Task: estimate the GW (G0W0@PBEsol) result for potassium bifluoride (#140).
Answer: theoretical band gap E_g 11.6 eV

Q: What does PBEsol give for a (110) film of YNbPd (≈9 Å thick, Pd → Au substitution at the outermost Pd sites)?
A: The theoretical band gap E_g is 0.0 eV.

Task: estimate the PBEsol result for the Cr2AlAs(100) surface (#4) (9.3 Å slab) (remark: doubtful).
Answer: theoretical band gap E_g 0.0 eV

Q: What does PBE+D3(BJ) give for SnGeSe4 (#12) (remark: doubtful: the gap is so narrow that the bands may be crossed or inverted)?
A: The theoretical band gap E_g is 0.0 eV.

Q: What does LDA give for the SnSi3C4(11-20) surface (#156) (6.4 Å slab)?
A: The theoretical band gap E_g is 0.7 eV.

Task: estimate the PBE+D3(BJ) result for a sheet of LiBiCl2Br2 (Cmmm) (2 layers).
Answer: theoretical band gap E_g 2.8 eV

In the lab, MgO (rocksalt, Fm-3m) shows a band gap of 7.77 eV (300 K).
Q: What does PBEsol give for wurtzite magnesium oxide (#186)?
A: The theoretical band gap E_g is 3.4 eV.

Task: estimate the PBE result for the (11-20) surface of anti-CdI2-type Ti2O (P-3m1) (8.9 Å film).
Answer: theoretical band gap E_g 0.0 eV

In experiments on bulk Ga2O3 (β, C2/m), the optical gap is 4.7 eV (single crystal, (100) face, UV transmission).
Task: estimate the HSE06@PBE result for the β-gallium oxide(100) surface (17.9 Å slab).
Answer: theoretical band gap E_g 4.0 eV

In experiments on NbNO (P21/c), the band gap is 2.1 eV (film).
Q: What does HSE06@PBE give for the baddeleyite-type NbNO(010) surface (5.0 Å slab)?
A: The theoretical band gap E_g is 2.0 eV.

When bulk Ta2O5 (phase not stated) is measured, the band gap is 4.2 eV (300 K).
Q: What does PBE give for the tantalum pentoxide(010) surface (#65) (13.0 Å slab)?
A: The theoretical band gap E_g is 1.0 eV.

Q: What does PBE give for Cs4PdNiSb4 (C2/m)?
A: The theoretical band gap E_g is 0.5 eV.

Experimentally, bulk AgInSe2 (chalcopyrite, I-42d) has a band gap of 1.24 eV.
Q: What does rev-vdW-DF2 give for the chalcopyrite silver indium selenide(110) surface (8.6 Å slab)?
A: The theoretical band gap E_g is 1.0 eV.

Task: estimate the PBEsol result for the yttrium hafnate(010) surface (#12) (9.4 Å slab).
Answer: theoretical band gap E_g 3.6 eV

Q: What does HSE06 give for the germanium-III(001) surface (10.7 Å film with H-terminated surfaces)?
A: The theoretical band gap E_g is 1.7 eV.

Q: What does HSE03 give for the tetragonal scheelite bismuth vanadate(001) surface (8.7 Å slab)?
A: The theoretical band gap E_g is 2.9 eV.